DFT results

## PbCd2SeTe2 [Imm2]
GGA-PBEsol results
formation energy from the elements: -0.32 eV atom⁻¹

## CdZn4S5 [R3m]
r2SCAN meta-GGA results
reciprocal of the direction-averaged inverse hole effective mass: 0.586 m0

## K2AgAsI6 [Fm-3m, cubic], at 2 GPa
GGA-PBE results
a: 11.41 Å
theoretical density: 4.566 g/cm3
mean distance to the closest neighbouring atom: 3.073 Å
mean As-site bond distance (CN = 6): 2.825 Å

## In2TeSe, sheet, -2% uniaxial strain in its plane, at right angles to a shortest lattice vector
GGA-PBEsol results
lowest optical-branch frequency at the BZ center (negative for an imaginary mode): 33.18 1/cm

## PbBr2, sheet
MS2 results
calculated minimum direct band gap: 3.456 eV

## Li5SbO [F-43m, cubic]
GGA-PBE results
reciprocal of the direction-averaged inverse hole effective mass: 0.257 m0

## SrZrSi2 [Amm2, orthorhombic], +1% biaxial strain in the (001) plane
GGA-PBEsol results
a: 3.808 Å
cell parameter along the b axis: 4.086 Å
cell parameter along the c axis: 11.31 Å
theoretical density: 4.433 g/cm3
mean distance to the closest neighbouring atom: 2.673 Å
smallest first-neighbour distance of zirconium: 2.827 Å

## CaMgO2 [P4/mmm, tetragonal]
GGA-PBE results
volume per atom: 12.2 Å^3/atom

## Co2HfPt2 [I4/mmm, tetragonal]
LDA (VWN) results
net spin moment: 0.60 μ_B/atom

## InGaPAs [P3m1, trigonal], -3% uniaxial strain along [0001], other dimensions held
GGA-PBEsol results
calculated band gap: 0.23 eV

## GeCSe4 [Cc, monoclinic]
MACE-MPA-0 (machine-learned potential) results
polycrystalline shear modulus in the Voigt-Reuss-Hill approximation: 6.74 GPa
Young's modulus (Voigt–Reuss–Hill average): 17.22 GPa
Poisson's ratio νH in the Hill approximation: 0.277
longitudinal sound speed in the polycrystalline material: 2.376 km/s
vt (polycrystal): 1.320 km/s
Debye temperature from elastic constants: 143.0 K

## LiGa3 [Pm-3m], on the lattice of LiAl3
r2SCAN meta-GGA results
lowest optical-branch frequency at the BZ center (negative for an imaginary mode): 93.86 1/cm

## YN [P6_3/mmc, hexagonal], started as P63/mmc
GGA-PBE results
volume per atom: 17.2 Å^3/atom
measured: YN (Fm-3m): volume 14.50 Å³/atom (diffraction)

## rutile (TiO2), +2.4% uniaxial strain along [001], other dimensions held
PET-OMAD-S (machine-learned potential) results
E_strain: 8.355 meV atom⁻¹
uniaxial normal stress (compression negative): 10.62 GPa

## PbFCl-type SrFBr, -1% uniaxial strain along [110]
GGA-PBEsol results
calculated band gap: 4.80 eV

## In3Ga2AlN6 [Cm, monoclinic]
DFT-LDA results
reciprocal of the direction-averaged inverse hole effective mass: 0.267 m0

## δ-WN
DFT-LDA results
volume per atom: 9.9 Å^3/atom
measured: volume 10.23 Å³/atom (diffraction)

## Pd12Sn3Sb [Pmm2, orthorhombic], on the lattice of Cu12Sn3Sb
LAK results
calculated band gap: 0.00 eV

## Hf2Ti2AlN3 [P-3m1, trigonal]
SCAN results
near-Fermi-level density of states (DOS, window half-width ≈ 0.4 eV): 0.273 states/eV per atom

## ScGaO3 [C2/m, monoclinic], +1.2% biaxial strain in the (010) plane
PET-OMat-S (machine-learned potential) results
volume per atom: 12.4 Å^3/atom

## PtCu [P6_3/mmc, hexagonal]
GGA-PBE results
near-Fermi-level density of states (DOS, window half-width ≈ 0.2 eV): 0.413 states/eV per atom
average vF: 7.391 10⁵ m/s

## Mo5Ge3 [I4/mcm, tetragonal]
DFT-LDA results
near-Fermi-level density of states (DOS, window half-width ≈ 0.4 eV): 0.658 states/eV per atom

## Nb3Ru2CoGe3 [Ima2, orthorhombic]
GGA-PBE results
a: 7.367 Å
cell parameter along the b axis: 11.37 Å
cell parameter along the c axis: 6.562 Å

## Li2MnFeO4 [P2, monoclinic]
GGA-PBE results
formation energy from the elements: -1.71 eV atom⁻¹

## Y4Sc2AlInN8 [Pm, monoclinic]
PET-OMat-S (machine-learned potential) results
formation energy from the elements: -1.41 eV atom⁻¹

## GeSe2, sheet
r2SCAN meta-GGA results
formation energy from the elements: -0.14 eV atom⁻¹

## Sb2S3, sheet, +0.5% biaxial strain in its plane
SCAN results
VBM depth below vacuum: 6.08 eV

## Sb2Ga3As5 [Cm]
r²SCAN+rVV10 results
remark: doubtful: the cells may differ in a second way, such as a distortion that only some of them made, so their differences needn't come from the stated change
near-Fermi-level density of states (DOS, window half-width ≈ 0.2 eV): 0.236 states/eV per atom

## B-Nb2O5 [C2/c]
mBJ results
calculated minimum direct band gap: 3.451 eV
measured: Nb2O5 (orthorhombic T-phase, Pbam): band gap 3.42 eV (powder, UV-vis spectroscopy)

## Ba2ZrTiO6 [Pmm2, orthorhombic], at 9 GPa
r²SCAN+D3(BJ)-ATM results
volume per atom: 13.2 Å^3/atom

## Sn6C5Ge [P3m1]
r²SCAN+rVV10 results
volume per atom: 17.6 Å^3/atom

## ZnAl [Fd-3m, cubic], on the lattice of LiAl
GGA-PBEsol results
near-Fermi-level density of states (DOS, window half-width ≈ 0.2 eV): 0.350 states/eV per atom
average vF: 13.35 10⁵ m/s